When MnCaCl4 (space group P2/m) is calculated with HSE06, the computed E$_g$ (direct) is 5.14 eV.

When Yb2CoRhO6 (space group C2/m) is calculated with r2SCAN+U, the computed E$_g$ (direct) is 0.20 eV.

When NaSr3FeO6 (space group R-3c) is calculated with HSE06, the computed E$_g$ (direct) is 2.69 eV.

We ran HSE06 on AuRb$_4$OBr (space group I4mm) and found that its computed E$_g$ (direct) is 1.62 eV, its computed E$_g$^SOC is 1.47 eV and its computed E$_g$^dir (with SOC) is 1.57 eV.

When Zr$_3$LaF$_{15}$ (space group R3m) is calculated with HSE06, the computed E$_g$ (direct) is 8.34 eV and the computed E$_g$^SOC is 8.27 eV.

We ran HSE06 on SiO$_2$ (space group Ama2) and found that its computed E$_g$ (direct) is 7.56 eV and its computed E$_g$^SOC is 7.56 eV. When SiO2 (P42/mnm) is measured, the optical gap is 8.75 eV (single crystal, 290 K, optical absorption threshold). When SiO2 (phase not stated) is measured, the band gap is 8.6 eV.

When MoCu$_3$La$_4$O$_{12}$ (space group P2$_1$/m) is calculated with r2SCAN, the computed E$_g$ (direct) is 0.94 eV.

When NaRbSeO$_3$ (space group P-3m1) is calculated with HSE06, the computed E$_g$ (direct) is 5.83 eV and the computed E$_g$^SOC is 5.58 eV.

When GaBiSrS$_4$ (space group P2$_1$/m) is calculated with HSE06, the computed E$_g$ (direct) is 2.58 eV, the computed E$_g$^SOC is 2.03 eV and the computed E$_g$^dir (with SOC) is 2.15 eV.

We ran HSE06 on TlPbPS4 (space group Pnma) and found that its computed E$_g$ (direct) is 2.75 eV, its computed E$_g$^SOC is 2.46 eV and its computed E$_g$^dir (with SOC) is 2.46 eV.

When WTe$_2$Cl$_6$ (space group P2$_1$/c) is calculated with r2SCAN+U+rVV10, the computed E$_g$ (direct) is 1.02 eV and the computed E$_g$^SOC is 1.04 eV.

When C$_{30}$H$_{48}$O$_2$ (space group P-1) is calculated with HSE06, the computed E$_g$ (direct) is 3.85 eV and the computed E$_g$^SOC is 3.84 eV.

We ran GW (G0W0 from r2SCAN) on In$_2$TeS$_5$ (space group P1) and found that its computed E$_g$ (direct) is 3.00 eV, its VBM quasiparticle weight Z is 0.74, its QP weight at the CBM is 0.78, its computed E$_g$^SOC is 2.81 eV and its computed E$_g$^dir (with SOC) is 2.95 eV.

When ScKS$_2$ (space group R-3m) is calculated with HSE06, the computed E$_g$ (direct) is 3.71 eV and the computed E$_g$^SOC is 2.79 eV.

We ran HSE06 on Li3Pb2USe6 (space group C2/m) and found that its computed E$_g$ (direct) is 1.55 eV.

We ran HSE06 on Li$_5$NaF$_6$ (space group C2/m) and found that its computed E$_g$ (direct) is 10.75 eV and its computed E$_g$^SOC is 10.73 eV.